Formula; Symmetry; Case; Theory; Remark; Result; experiment
cesium vanadium bromide CsVBr3; P6_3/mmc, hexagonal; -3% biaxial strain parallel to (0001); DFT (PBEsol); -; atomic volume 29.3 A^3/atom; unstrained CsVBr3 (P63/mmc): volume 31.36 Å³/atom (diffraction)
tantalum vanadium selenide TaVSe5; I4mm, tetragonal; pressure: 1.5 GPa; DFT (PBE); -; total magnetic moment per atom 0.07 μB per atom; -
magnesium zinc sulfide Mg6ZnS7; R-3m, rhombohedral; -1.5% biaxial strain parallel to (0001); DFT (PBE); doubtful; orientationally averaged effective hole mass (harmonic average) 1.008 m_0; -
2H-WSSe; P63mc; -2% biaxial strain in the (0001) plane; GFN1-xTB (tight binding); -; "E_strain 10.11 meV per atom; average in-plane stress (tensile positive) -4.750 GPa"; -
intermetallic WMo5; C2/m, monoclinic; +3% biaxial strain parallel to (100); EAM (force field); -; "E_strain 40.01 meV per atom; average in-plane stress (tensile positive) 13.19 GPa"; -
BiSb3S3Te3; -; sheet, +3% biaxial strain in its plane; hybrid DFT (HSE06); doubtful; electron affinity (EA) 4.50 eV; -
CoNi3; I4/mmm; +2% uniaxial strain along [001]; EAM (force field); -; atomic volume 11.0 A^3/atom; -
indium gallium aluminum nitride InGa4AlN6; P3m1, trigonal; -; HSE06@PBE; -; computed bandgap energy 2.19 eV; -
copper gallium aluminum oxide Cu2GaAlO4; P-3m1, trigonal; +2% biaxial strain parallel to (0001), zero out-of-plane strain; DFT (PBEsol); doubtful; orientationally averaged effective hole mass (harmonic average) 3.748 m_0; -
cesium rubidium bismuth fluoride Cs2RbBiF6; Fm-3m, cubic; -; PBE0; -; computed bandgap energy 6.79 eV; -
BiSbSe2Te; R3m, rhombohedral; -; PBE+D3(BJ); -; "elastic constant C13 26.32 GPa; elastic constant C33 47.80 GPa; elastic constant C44 33.15 GPa"; -
Sr2HfPbO6; Fm-3m; -; revPBE; -; computed bandgap energy 2.13 eV; -
pyrochlore In2Mn2O7; -; AFM, alternating (001) planes; SCAN; -; computed minimum direct band gap 1.509 eV; -
In4Sb3As; P-43m; -; DFT-LDA; -; atomic volume 32.2 A^3/atom; -
MgGeO3 ilmenite; -; pressure: 2.5 GPa; rigid-ion Morse (force field); -; atomic volume 9.8 A^3/atom; MgGeO3 (R-3) at ambient pressure: volume 9.67 Å³/atom (diffraction)
ScCrFeCoO6; R3, rhombohedral; strained +2.25% in shear between [1-100] and [0001]; MACE-MPA-0 (machine-learned potential); -; "E_strain 1.424 meV per atom; shear stress τ 1.915 GPa"; -